Simulation summary

Task: estimate the PBE result for SnSi3 in Pmn21.
Answer: enthalpy of formation 0.1 eV per atom

Q: What does HSEsol give for a sheet of PtSe2 (two layers, turned 180°, Se over Se)?
A: The E_vac − E_VBM is 5.9 eV.

Q: What does HSE06 give for a sheet of CrSe2 (two layers, turned 180°, Se over Se)?
A: The largest local magnetic moment (spin contribution) is 2.925 μB.

Q: What does PET-MAD-S 1.6 (machine-learned potential) give for AlBSb₂ in P-4m2?
A: The enthalpy of formation is 0.2 eV per atom.

Q: What does SevenNet-l3i5 (machine-learned potential) give for Pd₂AgSn in Fm-3m?
A: The elastic constant C11 is 114.0 GPa, the elastic constant C12 is 132.6 GPa, the elastic constant C44 is 43.73 GPa and the highest Γ-point phonon frequency of the simulation cell is 155.8 cm⁻¹.

Q: What does r2SCAN give for a two-dimensional crystal of ZrS₂ (zirconium disulfide)?
A: The EA is 5.3 eV.

Task: estimate the PW91 result for Co₂Ni₂GeSi₃ in Pm.
Answer: D(E) averaged from about 0.4 eV below to about 0.4 eV above E_F 0.349 states/eV per atom

Q: What does PET-OMat-S (machine-learned potential) give for Mn₂CoNiSi₂ in P-6m2 (1/1 SL)?
A: The bulk modulus B_0 is 184 GPa.

Q: What does MACE-MPA-0 (machine-learned potential) give for Si3CSn2 in Cm?
A: The shear modulus (VRH average) is 25.90 GPa, the isotropic Young's modulus in the Voigt–Reuss–Hill (VRH) scheme is 69.18 GPa, the highest Γ-point phonon frequency of the simulation cell is 629.0 cm⁻¹, the polycrystalline Poisson's ratio ν (Hill average) is 0.336, the speed of sound (longitudinal, polycrystalline) is 4.696 km s⁻¹ and the polycrystalline transverse sound velocity is 2.335 km s⁻¹.

Task: estimate the r2SCAN result for wurtzite gallium antimonide in P6₃mc.
Answer: enthalpy of formation -0.2 eV per atom
Measurements on GaSb (F-43m) find a formation enthalpy of -41.9 kJ/mol.

Task: estimate the PBE0@PBE result for AgTaO₃ (silver tantalate) in R-3c.
Answer: computed band gap 4.6 eV

Task: estimate the PBE+D3(BJ) result for NbMoSe₄ in Cm.
Answer: volume per atom 20 Å³ per atom